* GaZn2Nb [P4/mmm], -0.75% uniaxial deformation along [100]: DFT-HSE06 volume 15.1 Å³ per atom
* ZnRhCuSi [F-43m]: DFT-PBEsol volume 12.6 Å³ per atom
* ordered Si0.25Ge0.75 [R3m], biaxially strained by +1.5% in the (0001) plane: DFT-HSE06 volume 22.7 Å³ per atom
* GaIn4PAs4 [Imm2]: PET-OMat-S (machine-learned potential) volume 27.8 Å³ per atom
* PtRh2V [Ama2]: r²SCAN+D3(BJ)-ATM+SOC volume 13.7 Å³ per atom
* TlAsTe2 [R3m]: DFT-PBEsol volume 29.6 Å³ per atom
* GaAl3N4 [P-4m2], -3.6% biaxial strain in the (001) plane: rSCAN volume 10.2 Å³ per atom
* Cu2AgCl4 [I-4]: OFR2 volume 22.1 Å³ per atom
* WSc2C2 [C2/c]: DFT-HSE06 volume 13.9 Å³ per atom
* MnCo2Ge [Fm-3m], -4.5% biaxial strain in the (001) plane: DFT-HSE06 volume 11.2 Å³ per atom
* L10 NiFe [P4/mmm], +0.5% biaxial strain in the (110) plane: vdW-DF2 volume 12.1 Å³ per atom; vs experimental value: unstrained NiFe (P4/mmm): volume = 11.49 Å³/atom (diffraction)
* AlCuPt2 [Pmmm]: GAM volume 14.2 Å³ per atom
* ordered AlP0.75Sb0.25 [Amm2], +2% uniaxial deformation along [100]: GFN1-xTB (tight binding) volume 22.3 Å³ per atom
* ZnY3Mg2 [P-3m1]: PET-OMAD-S (machine-learned potential) volume 24.8 Å³ per atom
* Y4Ge2Br3Cl [Cm]: rVV10 volume 28.7 Å³ per atom
* sulfur dioxide [Aea2], at 3 gigapascals: HSE06+D3 volume 15.3 Å³ per atom; vs experimental value: SO2 (Aea2) at ambient pressure: volume = 18.45 Å³/atom (143 K, diffraction)
* Ca2SnGeS4 [P2/m]: DFT (LDA) volume 21.8 Å³ per atom
* Ge5Si [Imm2]: rev-vdW-DF2 volume 23.5 Å³ per atom
* Au4K6BrCl [I4/mmm]: DFT-r2SCAN volume 30.0 Å³ per atom
* HIrS2 [P3m1]: DFT-HSE06 volume 16.2 Å³ per atom
* tetragonal zircon BiVO4 [I41/amd], +1.5% biaxial strain in the (001) plane: DFT (LDA) volume 14.2 Å³ per atom; vs experimental value: unstrained BiVO4 (I41/amd): volume = 14.63 Å³/atom (diffraction)
* SrCuAgTe2 [I-4m2]: DFT-HSE06 volume 26.5 Å³ per atom
* La2SeO5 [Aem2], at 4 gigapascals: PET-OMAD-S (machine-learned potential) volume 15.8 Å³ per atom
* WAl3 [P4/mmm]: PET-OMat-S (machine-learned potential) volume 16.0 Å³ per atom